Simulation summary

In3Ga2AlN6 in Cm ([001], [010] shear strain component = +3.6%) was studied in HSE06@PBE, where its calculated band gap equals 1.51 eV.

Hf2ZrSe3Te3 in P3m1 (ε_biax = +0.5% in the (0001) plane) was studied in r2SCAN+rVV10, where its calculated band gap equals 0.00 eV.

Within GW (G0W0@PBE), cubic STO in Pm-3m (under uniaxial strain of +1.6% in the [111] direction, other dimensions fixed) is found to have a calculated band gap of 3.22 eV. As measured, unstrained SrTiO3 (cubic perovskite, Pm-3m) has a band gap of 3.1 eV.

Cd4Si3GeN8 in P1 was studied in LAK, where its calculated band gap equals 2.12 eV.

Within DFT-r2SCAN, copper gallium sulfide in P3m1 (ε_biax = +2% in the (10-10) plane) is found to have a calculated band gap of 0.00 eV. When unstrained CuGaS2 (I-42d) is measured, the band gap is 2.43 eV.

WZ gallium arsenide (ε_biax = -0.75% in the (0001) plane) was studied in GW (G0W0@PBE), where its calculated band gap equals 1.23 eV. Experiment gives unstrained GaAs (cubic, F-43m) a band gap of 1.4 eV (298 K).

Y2ScInN4 in I-4m2 (ε_biax = +3% in the (001) plane) was studied in DFT-HSE06, where its calculated band gap equals 1.75 eV.

Within revTPSS, NiAs-type PtSb in P63/mmc (+2% biaxial strain in the (11-20) plane, other dimensions held) is found to have a calculated band gap of 0.00 eV. In the lab, unstrained PtSb (B8_1, P63/mmc) shows a band gap of 0 eV (a metal, no gap).

alpha-magnesium sulfate ([010], [100] shear strain component = +1.8%) was studied in PBE+D3, where its calculated band gap equals 5.58 eV.

Within DFT-PBE, Ba2SrTi3O9 in Cmmm (ε_biax = -0.5% in the (001) plane) is found to have a calculated band gap of 1.77 eV.

SnGe in P2 was studied in AM05, where its calculated band gap equals 0.00 eV.

2H-tungsten diselenide was studied in DFT-HSE06, where its calculated band gap equals 1.49 eV. Experiment gives it a band gap of 1.2 eV (n-type).

Within DFT-PBE, Zn2SSe in R3m is found to have a calculated band gap of 1.36 eV.

Within optB86b-vdW, CuSn2ZnO4 in P4/nmm (with the lattice vectors of CdSn2ZnO4) is found to have a calculated band gap of 0.00 eV.

Within revPBE, RhCuAl4 in I422 (+1.2% strain applied along the [001] axis) is found to have a calculated band gap of 0.00 eV.

Within GLLB-SC, SnHf2N4 in Imma is found to have a calculated band gap of 2.97 eV.

wurtzite silicon carbide (-1.5% strain applied along the [11-20] axis) was studied in DFT-PBEsol, where its calculated band gap equals 1.95 eV. When unstrained SiC (2H, P63mc) is measured, the band gap is 3.3 eV.

Within DFT (LDA), SrCa6Si in P4/mmm is found to have a calculated band gap of 0.00 eV.

Within DFT-r2SCAN, PbHgSeTe in R3m (at 0.5 GPa) is found to have a calculated band gap of 0.00 eV.

Within HSE06@PBE, LaYNb2O8 in P2 is found to have a calculated band gap of 5.38 eV.

indium(III) oxide in C2/m (+1% strain applied along the [001] axis) was studied in DFT-PBEsol, where its calculated band gap equals 0.84 eV. When unstrained In2O3 (cubic, Ia-3) is measured, the band gap is 2.8 eV.

Ta2NbN3 in P-62m ([1-100], [11-20] shear strain component = +1.5%) was studied in WC, where its calculated band gap equals 0.00 eV.

Within DFT-HSE06, TaVO5 in P2_1/m (at a pressure of 6 GPa) is found to have a calculated band gap of 2.98 eV.

Within DFT (LDA), α-silicon nitride is found to have a calculated band gap of 4.50 eV. Experimentally, Si3N4 (P31c) has an optical gap of 5.6 eV (powder, diffuse reflectance edge).